AlNbO4 in I-4m2 was studied in r2SCAN meta-GGA (remark: doubtful), where its mh* (harmonic average over directions) equals 2.876 m₀. Within DFT (PBE), the (001) surface of AgO in P21/c (10.7 Å film) is found to have a surface formation energy of 0.9 J/m². the (0001) hcp Al surface (slab thickness = 11.7 Å) was studied in WC, where its work function φ equals 4.1 eV. Experimentally, Al (phase not stated) has a work function of 4.3 eV (very clean surface, typical value). Within MACE-MPA-0 (machine-learned potential), LiFeAs in P4/nmm is found to have a volume of 14 Å³ per atom. Experiment gives it a volume of 14.94 Å³/atom (100 K, diffraction). Within DFT-LDA, N substituting for C in Si3C in P3m1 (1 in 9) is found to have a DOS within ~0.4 eV of EF of 0.233 states/eV per atom. Within DFT (PBEsol), CdSiO3 in C2/m is found to have a volumetric mass density of 6.317 g/cm^3, an average nearest-neighbor distance ⟨dNN⟩ of 1.852 Å, an a-axis lattice constant of 11.61 Å, a b-axis lattice constant of 2.850 Å, a c-axis lattice parameter of 6.015 Å and a β angle of the conventional unit cell of 95.37 degrees. When CdSiO3 (orthorhombic) is measured, the density is 4.93 g/cm³ (298 K). A neutral As-on-P antisite defect (As_P) (next to 3 Al and 1 In) in InAl2P2As in P3m1 (24-site supercell) was studied in HSE06@PBE, where its calculated largest Eg near the Fermi energy equals 1.349 eV and its calculated electronic gap between occupied and empty levels equals 1.349 eV. Within vdW-DF2, the (111) surface of Cu2O in Pn-3m (9.8 Å film) is found to have an electron affinity of 4.8 eV. In experiments on Cu2O (cuprite, Pn-3m), the electron affinity is 3.1 eV (300 K, approximate value). A neutral Bi-on-In antisite defect (Bi_In) in InGa2SbBi2 in P3m1 (pure-element reservoirs, 24-atom supercell) was studied in LAK (remark: doubtful: it includes the strain energy of another functional's geometry), where its defect formation energy equals 1.7 eV. A neutral Te vacancy in Mg2TeS in P-4m2 (32-atom cell) was studied in HSE06 hybrid DFT, where its calculated largest Eg near the Fermi energy equals 1.758 eV and its calculated electronic gap between occupied and empty levels equals 1.758 eV. Within r2SCAN meta-GGA, the (110) surface of MgO in Fm-3m (14.9 Å film) is found to have a surface formation energy of 2.5 J/m². Experiment gives MgO (Fm-3m) a mean surface energy of 1 J/m² (298 K, in vacuum). A sheet of WO2F2 in Cmcm (2 layers) was studied in DFT-LDA, where its VBM depth below vacuum equals 8.8 eV. A neutral interstitial Cu atom (Cu_i) in Al5N2P2As in R3m (pure-element reservoirs, 30-atom supercell) was studied in r2SCAN meta-GGA (remark: doubtful: it includes the strain energy of another functional's geometry), where its defect formation energy equals 1.4 eV. Within HSE06 hybrid DFT, the (1 1 0) ordered Mg0.5Zn0.5O surface in P4/mmm (slab thickness = 8.5 Å) is found to have a calculated minimum direct band gap of 4.286 eV. Experimentally, Mg0.5Zn0.5O (alloy, P63mc) has a band gap of 4.5 eV (film). ordered NbMoSe2.5S0.5 in Pm was studied in PET-OMat-S (machine-learned potential), where its volume equals 20 Å³ per atom. the (11-20) ordered Zn0.5Hg0.5S0.5Se0.5 surface in P3m1 (slab thickness = 8.3 Å) was studied in DFT (PBE), where its average nearest-neighbor distance ⟨dNN⟩ equals 2.398 Å, its film thickness (nucleus to nucleus) equals 6.657 Å and its separation of the closest pair of atoms equals 2.274 Å. Within DFT (PBE), PtAgIrAu3 in P4mm is found to have a DOS within ~0.4 eV of EF of 0.693 states/eV per atom. Bi substituting for V in rutile VO2 in P42/mnm (25% Bi) was studied in PBE+U, where its DOS within ~0.4 eV of EF equals 0.160 states/eV per atom, its electron spin polarization in an energy window around EF equals 14.94 %, its net spin magnetization integrated over the cell equals 2.828 Bohr magnetons and its highest spin moment of any atom equals 1.038 Bohr magnetons. A sheet of MnNiSe2 in R3m (1 layer) was studied in rev-vdW-DF2, where its enthalpy of formation equals -0.2 eV per atom. The (110) surface of rutile TiO2 in P42/mnm (12.9 Å film) was studied in MACE-MPA-0+D3(BJ) (machine-learned potential), where its surface formation energy equals 0.7 J/m². Experiment gives TiO2 (rutile, P42/mnm) a mean surface energy of 2.2 J/m² (anhydrous surface). The (100) surface of Na3PSe4 in P-421c (11.1 Å film) was studied in MS2 (remark: doubtful: it includes the strain energy of another functional's geometry), where its surface formation energy equals 0.3 J/m². Within DFT (PBEsol), a substitutional Sr impurity at the Y site (Sr_Y) in YNbO4 in P2_1 (1 in every 4 substituted) is found to have a net spin magnetization integrated over the cell of 0.998 Bohr magnetons and a highest spin moment of any atom of 0.237 Bohr magnetons. Ba3SrBiSb in Imm2 was studied in DFT (PBEsol), where its calculated electronic band gap equals 0.0 eV. Cd substituting for In (site 1 of 2) in Sc4In3N7 in C2/m (1 in 6) was studied in r2SCAN meta-GGA, where its substitution energy equals 1.9 eV. Within r2SCAN meta-GGA, the (1 0 0) Ga6P3Sb2As surface in C2 (slab thickness = 6.1 Å) is found to have a VBM depth below vacuum of 5.4 eV. the (0 1 0) monoclinic NbTe2 surface (slab thickness = 7.3 Å) was studied in DFT (PBEsol), where its DOS within ~0.4 eV of EF equals 0.542 states/eV per atom. The neutral Ga vacancy (V_Ga) in Ga2Te5 in I4/m (tellurium-rich, 28 atoms/cell) was studied in SevenNet-0 (machine-learned potential), where its defect formation energy equals 0.5 eV. Within DFT (PBEsol), Al6Sb2PAs3 in Cm (remark: doubtful) is found to have a me* of 0.12 m₀. Within DFT (PBE), the (1 0 0) TaTiSi2 surface in Cmmm (slab thickness = 5.4 Å) is found to have a surface formation energy of 2.0 J/m². Within PBE+D3, β-Si3N4 is found to have a calculated minimum direct band gap of 4.424 eV. Experimentally, Si3N4 (γ, spinel, Fd-3m) has a band gap of 5.05 eV. A substitutional Cl impurity at the Se site (Cl_Se) in Te5Se in C2 (1 in every 6 substituted) was studied in DFT (PBEsol) (remark: doubtful), where its substitution energy equals -0.2 eV. Within HSE06 hybrid DFT, SnGeSi8C10 in Pm (remark: doubtful: it includes the strain energy of another functional's geometry) is found to have a mixing energy relative to SnSi4C5 and GeSi4C5 in the R3m structure of 0.581 meV atom⁻¹.